With PBEsol, we obtain for the (001) surface of BiPd₂RhTe₂ (space group Pnma, no. 62) a work function of 4.55 eV. Calculations on RbLa2O2 (space group I4/mmm) with r²SCAN+rVV10 (remark: the magnetic order is undecided) yield a magnetic moment of 0.20 μB/atom. Calculations on Ta₃Nb₂O₁₁ClF (space group P1, no. 1) (scheme: MBD-FI, parts: layers) with HSE06+MBD-FI (on r²SCAN+D4's structures) yield an interlayer binding energy (HSE06+MBD-FI) of 7.0 meV/Å^2. With r²SCAN+rVV10, we obtain for Y₂O₂(SO₄) (space group C2/c, no. 15) a volume per atom of 11.6 Å³ per atom. Calculations on KZr2O2N (space group R-3m) with r2SCAN yield a magnetic moment of 0.05 μB/atom. Calculations on PbPtI6 (space group C2/c) with r²SCAN+rVV10 yield a magnetic moment of 0.00 μB/atom. Calculations on the (010) surface of Li3Zn2Be2Al3S10 (space group Pna21) with r2SCAN yield a surface formation energy of 0.58 J m-2. Calculations on BaO (space group Cmcm) with HSE06+D3 yield a calculated band gap of 3.80 eV. In the lab, BaO (Fm-3m) shows a band gap of 3.95 eV. Calculations on Cr₄ZrN₅ (space group C2/m, no. 12) with r2SCAN yield a bulk modulus of 245 GPa. Calculations on the (101) surface of Ag2ZnTiS4 (space group I-4) with r2SCAN yield a surface formation energy of 0.40 J m-2. With r²SCAN+rVV10, we obtain for CaLu2ZrSeS5 (space group Cm) a magnetic moment of 0.00 μB/atom. With r²SCANh, we obtain for NaCuBeSnS₄ (space group I-4, no. 82) a formation energy from the elements of -0.80 eV per atom.